First-principles data

Fe7CoB4 (Amm2), at 2.5 GPa by optB86b-vdW => DOS within ~0.4 eV of EF 0.846 states/eV per atom, near-EF spin polarization -16.64 %, largest on-site spin moment 1.913 μB
HgAl2SiO6 (P-3m1) by optB88-vdW (remark: doubtful: the gap is so narrow that the bands may be inverted) => directional harmonic mean hole mass ⟨1/mh*⟩⁻¹ 1.420 m₀
NbWReS6, sheet, +0.5% uniaxial strain in its plane, at right angles to a shortest lattice vector by DFT-LDA => ionization potential (IP) 5.98 eV
Hg2NiOF4 (Cmc21) by DFT (r2SCAN) => largest on-site spin moment 1.740 μB
ordered Ga0.5Al0.5N (P3m1), under biaxial strain of -2% in the (0001) plane by HSE06@PBE => theoretical smallest direct gap 4.159 eV
Sc2AlP3 (P-6m2), at 5 GPa by DFT-LDA => DOS within ~0.2 eV of EF 0.192 states/eV per atom
tetragonal BaTiO3 by rigid-ion Morse (force field) (remark: doubtful) => volume per atom 12.8 Å³ per atom; vs measured: volume = 12.86 Å³/atom (diffraction)
Sr2PbRuO6 (I4/m) by MACE-MPA-0 (machine-learned potential) => formation energy per atom -1.88 eV atom⁻¹